compound; space group; system; theory; remark; result; lab value
rutile hafnium dioxide; -; -; PBEsol; doubtful: two programs disagree under PBEsol; bulk modulus 222 GPa; HfO2 (PbCl2 type, Pnma): bulk modulus 340 GPa
SrAu4Sb; F-43m, no. 216; neutral B interstitial (B_i), simulation box of 24 atoms; MS1; -; density of states within about 0.4 eV of the Fermi level 0.291 states/eV per atom; -
NbRh2Al3; -; (110)-cut slab, about 8 Å thick, orientation given in the ordered crystal's axes, with titanium in place of the outermost aluminum; PBEsol; -; density of states within about 0.2 eV of the Fermi level 0.745 states/eV per atom; -
In2Po5; C2/m, no. 12; 2D slab, 1L; HSE06+D3; -; calculated band gap 1.5 eV; -
UBiTe(100) slab; P4/nmm, no. 129; 4.3 Å slab; vdW-DF2; -; magnetic moment 1.0 μB per atom; -
Zr2Se3Te; Cm, no. 8; 2D slab, 1L; LDA; doubtful; work function 5.3 eV; -
Sc4AsTe4; C2/m, no. 12; -; PBEsol; without LO-TO splitting; highest zone-center phonon 251 cm⁻¹; -
CuZnHgBSe4; C2; -; BEEF-vdW; doubtful: it includes the strain energy of another functional's geometry; energy of mixing from CuHg2BSe4 and CuZn2BSe4 in the I-4 structure -10.36 meV/atom; -
Ba4Ti3O10; Fmm2; V substituting for Ti (site 1 of 2), 1 in 6; r²SCAN+D3(BJ)-ATM; -; "net spin moment of the cell 1 μB; largest spin moment on one atom 0.822 μB"; -
Pt4S2Se3Te3; -; 2D slab; r²SCAN+D3(BJ)-ATM; -; "calculated widest gap near the Fermi level 0.331 eV; calculated gap between filled and empty levels 0.331 eV"; -
Ga4Al3N7; R3m; C substituting for N (site 7 of 7), 14.3% C; r2SCAN; -; "lattice constant a 3.142 Å; lattice constant c 54.78 Å; mean distance from the doped site to its 4 nearest neighbours 2.005 Å; change in volume per atom 1.386 %"; -
InGa2AlAs4; Pmm2, no. 25; In-site Pb (PbIn), 1 of 4 replaced; r2SCAN; -; "lattice constant a 4.096 Å; lattice constant b 8.191 Å; lattice constant c 11.68 Å; mean distance from the doped site to its 4 nearest neighbours 2.757 Å; change in volume per atom 1.499 %"; -
Zr2O(11-20) slab; P-3m1, no. 164; 8.2 Å slab; HSE12; -; density of states within about 0.2 eV of the Fermi level 0.348 states/eV per atom; -
WCr3; -; (110)-cut slab, approximately 8 Å thick, with Fe on the outermost Cr sites; LDA; -; work function 5.1 eV; -
TiRhCu2(100) slab; I4/mmm, no. 139; 5.3 Å slab; WC; -; calculated band gap 0.0 eV; -
Sr2Sn(001) slab; Pnma, no. 62; 10.0 Å slab; r²SCAN+D3(BJ); -; ionization energy 2.6 eV; -
MgIr2Sn2; Pmmn, no. 59; -; r²SCAN-L; -; density of states within about 0.4 eV of the Fermi level 0.402 states/eV per atom; -
MnFe2Ga(110) slab; Fm-3m, no. 225; 4.0 Å slab; r2SCAN; not the ground state; magnetic moment 2.0 μB per atom; -
Rb2PdBr4Cl2(101) slab; I4/mmm, no. 139; 17.6 Å slab; r2SCAN; -; ionization energy 6.4 eV; -
Ti4RhCo; P4/mmm, no. 123; -; r²SCAN+rVV10; -; magnetic moment 0.1 μB per atom; -
Tl2TaCl6; P-3m1, no. 164; -; PBEsol; -; bulk modulus 13 GPa; -
cesium tetrahydroborate; -; (001)-cut slab, about 14 Å thick, orientation given in the ordered crystal's axes, with chlorine in place of the outermost hydrogen; HSE06; -; electron affinity 2.7 eV; -
HgZn2SSe2; I-4m2, no. 119; -; SevenNet-l3i5 (machine-learned potential); -; formation energy -0.5 eV per atom; -
Co4Zn; I4/m, no. 87; -; EV93; -; "density of states within about 0.2 eV of the Fermi level 1.071 states/eV per atom; spin polarisation near the Fermi level -70.36 %; largest spin moment on one atom 1.645 μB"; -
zinc-blende cuprous chloride; -; -; WC; -; calculated band gap 0.5 eV; band gap 3.4 eV (direct)
CoNi3Al4; C2/m, no. 12; Co-site Pt (PtCo), 1 of 4 replaced; MACE-MPA-0 (machine-learned potential); -; substitution energy -0.6 eV; -
H4MnO2Cl2; C2/m, no. 12; -; r2SCAN; not the ground state; "lattice constant a 7.349 Å; lattice constant b 8.650 Å; lattice constant c 3.685 Å"; a = 7.406, b = 8.803, c = 3.688 Å (298 K, X-ray powder diffraction, on the paper's own axes)
Rb2In2PoTe; P-1; -; HSE06; doubtful: it includes the strain energy of another functional's geometry; formation energy -0.7 eV per atom; -
Co2Pt2Cu5; Imm2, no. 44; -; r2SCAN; -; volume 12 Å³ per atom; -
L12-ordered Fe3Pt; -; Pt-site Pd (PdPt), 1 of 8 replaced; r2SCAN; -; "lattice constant a 3.743 Å; mean distance from the doped site to its 12 nearest neighbours 2.642 Å; change in volume per atom -0.073 %"; -
Ag3Al(001) slab; C2/c, no. 15; 9.4 Å slab; HSE06; -; work function 4.5 eV; -
LaAuZnAs2; P3m1, no. 156; -; HSEsol; -; density of states within about 0.4 eV of the Fermi level 0.040 states/eV per atom; -